DFT results

With HSE06, we obtain for LaPtNiZn (R3m) an average volume per atom of 19.6 Å³ per atom.
Calculations on SrPbS₂ (P4/mmm, tetragonal) with WC yield a formation energy of -1.53 eV per atom.
With r2SCAN+SOC, we obtain for chalcopyrite copper indium selenide (I-42d, tetragonal) an average volume per atom of 24.6 Å³ per atom. Measurements on it find a volume of 24.30 Å³/atom (293 K, diffraction).
With vdW-DF, we obtain for Ag₂HfI₆ (R-3, rhombohedral) a formation energy of -0.94 eV per atom.
Calculations on TaW₃Nb₂ (Cmm2, orthorhombic) with r2SCAN yield a bulk resistivity at room temperature of 13.7 uOhm cm.
Calculations on TaRuC (P-62m, hexagonal) with PBEsol yield an electronic density of states near the Fermi level (within about 0.2 eV) of 0.512 states/eV per atom, a shear modulus (VRH average) of 123.2 GPa, a Hill Young's modulus EH of 329.5 GPa, an elastic stiffness constant C11 of 488.4 GPa, an elastic stiffness constant C12 of 229.6 GPa and an elastic stiffness constant C13 of 287.9 GPa.
Calculations on Li₂TeI₆ (P-31m, trigonal) with MACE-MPA-0+D3(BJ) (machine-learned potential) yield an average volume per atom of 34.7 Å³ per atom.
Calculations on LiTaSe₂ (P-6m2, hexagonal) with SCAN (remark: doubtful: it includes the strain energy of another functional's geometry) yield a formation energy of -1.00 eV per atom.
With HSE06, we obtain for La₃Zn₂Ge (P4/mmm, tetragonal) an electronic density of states near the Fermi level (within about 0.2 eV) of 0.809 states/eV per atom.
Calculations on AlZr₂Sn (I4/mmm, tetragonal) with r2SCAN yield an average volume per atom of 20.6 Å³ per atom.
With PBEsol, we obtain for GaAl2P2As (P3m1) (+2.25% biaxial strain in the (0001) plane) an average volume per atom of 21.8 Å³ per atom.
With LDA, we obtain for dilithium oxide (Fm-3m, cubic) (remark: without LO-TO splitting) a highest-frequency Γ mode without LO–TO splitting of 561 cm-1. In the lab, it shows a highest zone-centre phonon of 520 cm⁻¹ (antifluorite, powder, Raman spectroscopy).
With HISS+SOC, we obtain for LaTeF (P6₃/mmc, hexagonal) (in the unit cell of LaSeF) a theoretical lowest direct band-gap energy E_dir of 1.401 eV.
Calculations on RbMg₄Sb₃ (P4/mmm, tetragonal) with r2SCAN yield a lowest zone-center optical phonon frequency (negative if imaginary) of 40.17 cm-1.
Calculations on Ag₂CS₃ (P2₁/m, monoclinic) with vdW-DF2 yield an average volume per atom of 23.4 Å³ per atom.
With BEEF-vdW, we obtain for BaCaOSe (P63mc) an elastic stiffness constant C13 of 31.44 GPa, an elastic stiffness constant C33 of 58.71 GPa, an elastic stiffness constant C44 of 21.78 GPa, a ν (Hill average) of 0.313, an aggregate compressional wave velocity VP of 4.017 km/s and a shear sound speed (polycrystalline) of 2.095 km/s.